DFT results

Crystal & Space group & Case & Functional & Remark & Calculated electronic band gap [eV] & experiment \\
\hline
Hg$_{2}$PCl & P3m1 & - & HSE06 & - & 0.00 & - \\
lithium indium arsenide Li$_{2}$InAs & P6$_{3}$/mmc & at 2 GPa & r²SCAN & - & 0.00 & - \\
calcium strontium hafnium oxide CaSrHf$_{2}$O$_{6}$ & P4/mmm & at 12 GPa & HSE06@PBE & - & 5.69 & - \\
cesium lead bromide CsPbBr$_{3}$ & Amm2 & +2.4% uniaxial strain along [010], other dimensions held & HSE06@PBE & - & 2.41 & - \\
CuIn2PS2 & I-4m2 & - & SCAN & - & 0.20 & - \\
manganese chromium oxide Mn$_{3}$Cr$_{3}$O$_{8}$ & R-3m & - & PBE & not the ground state & 0.00 & - \\
GaB$_{5}$N$_{3}$P$_{3}$ & Amm2 & - & HSE06@PBE & - & 1.11 & - \\
potassium lanthanum hafnium oxide KLaHf$_{2}$O$_{6}$ & P4/mmm & - & PBEsol & - & 3.42 & - \\
AlB2N3 & P63mc & - & PBE & - & 3.81 & - \\
gallium indium yttrium arsenide GaInY$_{2}$As$_{4}$ & P4/mmm & - & PBEsol & - & 0.00 & - \\
Pb$_{2}$SSe & P4/nmm & -0.75% biaxial strain in the (001) plane & PBEsol & doubtful: the gap is so narrow that the bands may be crossed or inverted & 0.12 & unstrained PbS0.5Se0.5 (alloy, Fm-3m): band gap 0.33 eV (300 K) \\
magnesium bromide MgBr$_{2}$ & R-3m & on the lattice of MgCl2 & HSE06@PBE & - & 5.96 & unstrained MgBr2 (P-3m1): band gap 8.2 eV \\
Pt-Zn-Al compound PtZnAl$_{4}$ & I422 & +1.6% uniaxial strain along [001] & PBEsol & - & 0.00 & - \\
CsP4F13 & I-4 & - & HSE06@PBE & - & 6.24 & - \\
indium aluminum selenide InAlSe$_{2}$ & Cm & -1% uniaxial strain along [100] & GLLB-SC & - & 2.21 & - \\
magnesium zinc sulfide Mg$_{3}$Zn$_{2}$S$_{5}$ & I4/mmm & - & r²SCAN & - & 1.08 & - \\
GeSi$_{5}$ & Imm2 & +3% uniaxial strain along [001], other dimensions held & HSE06@PBE & - & 0.99 & - \\
Hf$_{4}$SnGeSi$_{2}$O$_{16}$ & P-4m2 & +0.75% biaxial strain in the (001) plane & PBE & - & 3.50 & - \\
VSSe & - & sheet & PBE+U & doubtful: the gap is so narrow that the bands may be crossed or inverted & 0.13 & - \\
Al2PAs & R3m & at 1.5 GPa & PBE0@PBE & - & 2.66 & - \\
BaSrFeH6 & F-43m & - & GW (G0W0@PBE) & - & 2.10 & - \\
2H-SiGe & - & - & PBE0 & - & 1.75 & Si0.5Ge0.5 (alloy, amorphous): optical gap 1.43 eV (film, hydrogenated a-Si,Ge:H, about 50 at.% Ge, magnetron sputtered, Tauc plot) \\
lithium gallium sulfide LiGaS$_{2}$ & Cm & - & PBE0@PBE & - & 2.49 & LiGaS2 (Pna21): band gap 4.15 eV \\
tetragonal BaC$_{2}$ & I4/mmm & - & HSE06@PBE & - & 2.82 & - \\